Formula	Symmetry	System	Method	Remark	Result	lab value
zirconium titanium molybdenum nitride ZrTiMoN3	P312	-	mBEEF	-	formation energy -1.1 eV/atom	-
scandium aluminum nitride ScAl2N3	Imm2	-	GGA-PBEsol	-	bulk modulus 179 GPa	-
B2NP	P3m1	+1% biaxial strain in the (10-10) plane	HSEsol	-	volume 9 Å³/atom	-
barium calcium gallium oxide BaCaGa4O8	Imm2	-	GGA-PBEsol	-	volume 14 Å³/atom	volume = 14.01 Å³/atom (293 K, diffraction)
Au2Mg3	R-3m	-	GGA-PBEsol	-	density of states within about 0.2 eV of the Fermi level 0.399 states/eV per atom; elastic constant C11 47.29 GPa; elastic constant C12 41.95 GPa; elastic constant C13 59.13 GPa; elastic constant C33 114.7 GPa; elastic constant C44 19.46 GPa	-
GaYOSe2	P4/nmm	-	TASK	-	mean electron effective mass 1.14 m_e	-
ordered Zr0.5Ti0.5As	P63mc	-	r²SCAN+D3(BJ)	-	volume 19 Å³/atom	-
scandium aluminum nitride Sc2AlN3	P21/m	-	r²SCAN	-	mean distance from the Al site to its 6 nearest neighbours 2.118 Å	-
GaIn2N2As	P3m1	+4.5% shear strain between [1-100] and [11-20]	MACE-MPA-0 (machine-learned potential)	-	lowest optical phonon at the zone centre (negative if imaginary) 55.83 cm⁻¹	-
ZnSiN2	R-3m	-	GGA-PBEsol	-	hole mass (harmonic mean over directions) 0.667 m_e; shear modulus (Hill average) 126.8 GPa; Young's modulus (Hill average) 325.6 GPa; elastic constant C11 543.8 GPa; elastic constant C12 132.1 GPa	-
SnBaLi2Te2Se2	Fmm2	on the lattice of Li2SrSnTe2Se2	GGA-PBEsol	doubtful	mean electronic relative permittivity 7.723; long-wavelength refractive index (mean over directions) 2.779	-
W2SnS4Se2	P3m1	-	r²SCAN+rVV10	-	formation energy -0.5 eV/atom	-
indium gallium yttrium nitride InGaY2N4	R3m	-	HSE	-	computed band gap 1.7 eV	-
titanium zinc nitride Ti2ZnN	R-3m	-	HSE	doubtful: it includes the strain energy of another functional's geometry	formation energy -1.1 eV/atom	-
Co2Ge2Si	P-3m1	-	GGA-PBEsol	-	resistivity times mean free path, ρλ (in the basal plane) 17.25 10⁻¹⁶ Ω m²; resistivity times mean free path, ρλ (along c) 15.83 10⁻¹⁶ Ω m²; Poisson's ratio (Hill average) 0.353; longitudinal speed of sound in a polycrystal 5.642 km/s; transverse speed of sound in a polycrystal 2.689 km/s; elastic Debye temperature 384.7 K	-
sodium sulfide NaS	P-1	on the lattice of NaSe	r²SCAN	-	static dielectric constant 8	-
FeB-type HfSi	-	-	r²SCAN+rVV10	-	density of states within about 0.2 eV of the Fermi level 0.205 states/eV per atom	-
tungsten vanadium sulfide WV3S8	P-6m2	-	LDA	-	net magnetic moment 0.0 μB/atom	-
yttrium lutetium gallium boride Y3LuGa3B	Cm	-	MACE-MPA-0 (machine-learned potential)	doubtful: the cell and its end members may not have kept one structure	energy of mixing from Y3LuB4 and Y3LuGa4 in the Cm structure 132.6 meV/atom	-
copper mercury scandium selenide CuHg2ScSe4	I-4	on the lattice of CuHg2AlSe4	r²SCAN	without LO-TO splitting	highest zone-center phonon frequency 297 cm-1	-
indium gallium phosphide InGa6P7	R3m	+2% biaxial strain in the (0001) plane	r²SCAN	-	volume 22 Å³/atom	-
BiSb3Te4I4	P3m1	-	r²SCAN+D3(BJ)	-	formation energy -0.4 eV/atom	-
Hg3Be5S5Se3	P3m1	-	GGA-PBEsol	without LO-TO splitting	highest zone-center phonon frequency 622 cm-1	-
In6Sb2SeS3	Amm2	-	GGA-PBEsol	doubtful: the cell and its end members may not have kept one structure	energy of mixing from In3SbSe2 and In3SbS2 in the I4/mmm structure 1.245 meV/atom	-